DFT results

With DFT-PBEsol, we obtain for hexagonal Nb₂RhAl₃ (P6₃/mmc) a volume of 15.2 Å³ per atom.

Calculations on tetragonal CoSn₄ (I4₁/acd) with MACE-MPA-0 (machine-learned potential) yield a volume of 22.6 Å³ per atom.

Calculations on orthorhombic ScHfZr₆ (Amm2) with MACE-MPA-0 (machine-learned potential) yield a volume of 23.2 Å³ per atom.

Calculations on tetragonal BaMgPb (P4/nmm) with DFT-PBEsol yield a volume of 33.0 Å³ per atom.

Calculations on monoclinic Hf₂Zr₂TiSe₁₀ (Cm) with HSE06+D3 yield a volume of 25.1 Å³ per atom.

Calculations on orthorhombic BaIrIn₂ (Cmcm) with DFT-r2SCAN yield a volume of 26.3 Å³ per atom. When it is measured, the volume is 25.71 Å³/atom (diffraction).

With DFT-r2SCAN, we obtain for Zr3Ni2PdAl3 (P-62m) a volume of 16.5 Å³ per atom.

Calculations on CaScSe2 (P4/nmm) with DFT-PBEsol yield a volume of 22.1 Å³ per atom.